DFT-PBEsol predicts that S1 Se6 Zn7 (space group Imm2, orthorhombic) has a CBM effective mass of 0.10 m_e.

DFT-PBEsol predicts that DyNbS<sub>4</sub> (dysprosium niobium sulfide) (space group I-4m2, tetragonal) (at 1 GPa) has a lattice parameter along the a axis of 5.002 angstrom, a lattice parameter c of 10.98 angstrom, a density of 4.637 g/cc, an avg. NN distance r<sub>NN</sub> of 2.449 angstrom, a shortest Dy–neighbor distance in the first coordination shell of 2.526 angstrom and a maximum distance from Dy to its first-shell neighbors of 2.693 angstrom.

DFT (LDA) predicts that NaRb<sub>3</sub>H<sub>4</sub> (sodium rubidium hydride) (space group Pmmm, orthorhombic) has a CBM effective mass of 0.45 m_e.

DFT (LDA) predicts that Sn2SiGe3 (space group P3m1) (+2% biaxial strain in the (0001) plane, other dimensions held) has an average DOS within approximately ±0.2 eV of the Fermi level of 0.040 states/eV per atom, an elastic strain energy of 9.423 meV/atom and a mean biaxial stress (tension positive) of 2.886 GPa.

vdW-DF-C09 predicts that Ag1 As4 Lu1 O12 (space group P-1, triclinic) (remark: doubtful: it includes the strain energy of another functional's geometry) has a formation enthalpy of -1.35 eV atom⁻¹.

PBE0 gives ScAlN<sub>2</sub> (scandium aluminum nitride) (space group P4/mmm, tetragonal) a computed minimum direct energy gap of 2.551 eV.

In experiments on S3 Sb4 Se3 (alloy, Pnma), the band gap is 1.33 eV (nanostructure, optical absorption). hybrid DFT (HSE06) predicts that S3 Sb4 Se3 (space group Pm, monoclinic) (-0.5% uniaxial strain along [010]) has a computed VBM–CBM gap of 1.44 eV.

DFT-PBE predicts that MgZn<sub>5</sub>O<sub>6</sub> (magnesium zinc oxide) (space group P3m1, trigonal) (+2% biaxial strain in the (0001) plane, other dimensions held) has a harmonic average of the effective mass of holes over crystal directions of 0.647 m_e.

DFT (r2SCAN) predicts that C2 Ge1 Si1 (space group P3m1, trigonal) (+2% biaxial strain in the (0001) plane, other dimensions held) has a computed VBM–CBM gap of 2.04 eV.

r2SCAN+rVV10 predicts that Mo1 S2 Te2 W1 (space group P-6m2, hexagonal) (remark: doubtful) has a G<sub>Hill</sub> of 36.89 GPa, a Young's modulus (Voigt–Reuss–Hill average) of 88.81 GPa, a C<sub>11</sub> of 189.3 GPa, a C<sub>12</sub> of 42.68 GPa, a C<sub>13</sub> of 10.81 GPa and a C<sub>33</sub> of 47.86 GPa.

PET-MAD-S 1.6 (machine-learned potential) gives ordered In0.25Ga0.25Al0.5Sb (space group Cm, #8) (remark: without LO-TO splitting) a top zone-centre optical mode of 314 cm^-1.

DFT-PBEsol predicts that Co1 Na5 O2 S1 (space group P4/mmm, tetragonal) has a total magnetic moment per atom of 0.22 μB/atom.

revTPSS gives TiV<sub>3</sub>Co<sub>4</sub>Si<sub>4</sub> (titanium vanadium cobalt silicide) (space group Pm, monoclinic) a computed VBM–CBM gap of 0.00 eV.

DFT-PBEsol gives Li<sub>2</sub>Sn<sub>2</sub>O<sub>5</sub> (lithium tin oxide) (space group Ccc2, orthorhombic) (+1.5% uniaxial strain along [010], other dimensions held) a CBM effective mass of 0.42 m_e.

DFT-PBEsol gives intermetallic VW (space group Cmmm, orthorhombic) (-2% biaxial strain in the (001) plane) a density of states at the Fermi level of 0.860 states/eV per atom, a Fermi-surface average of v<sub>F</sub> of 5.228 10⁵ m/s, an elastic strain energy of 14.17 meV/atom and a mean biaxial stress (tension positive) of -8.197 GPa.

MACE-MPA-0 (machine-learned potential) predicts that SrRuO3 (space group I4/mcm) has a lowest zone-center optical phonon frequency (negative if imaginary) of -66.77 cm^-1.

DFT (r2SCAN) gives CuZnO2 (space group P-6m2) (remark: doubtful) a largest on-site spin moment of 0.625 Bohr magnetons.

DFT (r2SCAN) predicts that barium monoferrite (BaFe<sub>2</sub>S<sub>4</sub>) (space group I4/m, tetragonal) has an average volume per atom of 22.9 Å³/atom.

revTPSS gives As3 Ga3 In1 P1 (space group Pm, monoclinic) (-2.25% uniaxial strain along [010]) a computed VBM–CBM gap of 0.27 eV.

r2SCAN+rVV10 gives Ge2 Mo1 Nb1 Si6 W2 (space group Pm, monoclinic) (+1% biaxial strain in the (001) plane) an average DOS within approximately ±0.4 eV of the Fermi level of 0.218 states/eV per atom.

Experimentally, CeIr5 (P6/mmm) has a = 5.282, c = 4.328 Å (diffraction). DFT (r2SCAN) gives intermetallic CeIr<sub>5</sub> (space group P6/mmm, hexagonal) a lattice parameter along the a axis of 5.261 angstrom, a lattice parameter c of 4.337 angstrom, a density of 17.59 g/cc, an avg. NN distance r<sub>NN</sub> of 2.704 angstrom, a shortest Ir–neighbor distance in the first coordination shell of 2.630 angstrom and a maximum distance from Ir to its first-shell neighbors of 2.648 angstrom.

DFT-PBEsol predicts that fergusonite LaNbO<sub>4</sub> (-1% biaxial strain in the (010) plane) has a maximum distance from Nb to its first-shell neighbors of 1.924 angstrom and an ε<sub>zz</sub> (z normal to the (010) plane) of 0.949 %.

DFT (r2SCAN) predicts that CaCuP (calcium copper phosphide) (space group P6<sub>3</sub>/mmc, hexagonal) (-1.5% uniaxial strain along [0001]) has an average volume per atom of 18.1 Å³/atom.

DFT-PBE gives BaCaV2O6 (space group P-6m2) a density of 4.741 g/cc, an avg. NN distance r<sub>NN</sub> of 2.120 angstrom, a lattice parameter along the a axis of 5.675 angstrom, a lattice parameter c of 4.713 angstrom and an average nearest-neighbor distance at the 6-coordinate V site of 1.941 angstrom.